| Crystal | Space group | Functional | Remark | ΔH$_{f}$ [eV atom⁻¹] | experiment |
|---|---|---|---|---|---|
| As$_{4}$Pb$_{2}$SiSn | I$\bar{4}$2m | DFT (LDA) | doubtful: it includes the strain energy of another functional's geometry | 0.21 | - |
| AgBiCa$_{2}$S$_{4}$ | P2/m | AM05 | - | -1.17 | - |
| GeInTi$_{2}$ | P4/mmm | PET-OMAD-S (machine-learned potential) | - | -0.38 | - |
| ClCsF$_{2}$ | P6$_{3}$/mmc | r²SCAN+D3(BJ) | doubtful: it includes the strain energy of another functional's geometry | -1.84 | - |
| Cu$_{2}$GeIn$_{2}$Se$_{8}$Si | C2 | DFT (LDA) | doubtful: it includes the strain energy of another functional's geometry | -0.35 | - |
| GeSe$_{2}$ | P4$_{1}$2$_{1}$2 | DFT-r2SCAN | - | -0.25 | GeSe2 (P21/c): formation enthalpy -102 kJ/mol (by combustion calorimetry in fluorine) |
| Cd7S3SeTe3 | R3m | SevenNet-0 (machine-learned potential) | - | -0.39 | - |
| AlBa$_{4}$ | I4/m | r²SCAN+SOC | - | -0.08 | - |